With HSE06+D3, we obtain for C6H5PO3 (P21/m, no. 11) (at 1 GPa) a volume of 10.3 Å³/atom.

With PBEsol, we obtain for Nb6Cr2Sn (Imm2) (-1.5% biaxial strain in the (001) plane) a volume of 16.2 Å³/atom.

With r2SCAN, we obtain for SnGeSe2 (C2/m, no. 12) a volume of 24.6 Å³/atom.

Calculations on MnBPb (P21/m, no. 11) (FM configuration) with PBEsol yield a volume of 15.4 Å³/atom.

Calculations on C9H3BCl4F2N2 (P-1, no. 2) with rVV10 yield a volume of 13.4 Å³/atom. Experiment gives it a volume of 13.74 Å³/atom (90 K, diffraction).

Calculations on Ga5N2As3 (R3m) with PET-OMat-S (machine-learned potential) yield a volume of 18.7 Å³/atom.

With HSE06+D3, we obtain for zirconium triselenide (P21/m, no. 11) (under uniaxial strain of +1.6% in the [001] direction) a volume of 24.5 Å³/atom. Experiment gives unstrained ZrSe3 (P21/m) a volume of 23.89 Å³/atom (diffraction).

With rVV10, we obtain for Nb5TaC3S6 (Cm, no. 8) a volume of 16.3 Å³/atom.

With PBEsol, we obtain for SrGeCl6 (R-3m) a volume of 29.1 Å³/atom.

With PBEsol, we obtain for scandium dodecaboride (Fm-3m, no. 225) (at 4.5 GPa) a volume of 7.6 Å³/atom. Measurements on ScB12 (Fm-3m) at ambient pressure find a volume of 7.80 Å³/atom (diffraction).

Calculations on Ge3SeTe2 (P3m1, no. 156) with rSCAN yield a volume of 26.6 Å³/atom.

Calculations on Ti2SnPtSe8 (P2/m) with r2SCAN+D3(BJ) yield a volume of 23.0 Å³/atom.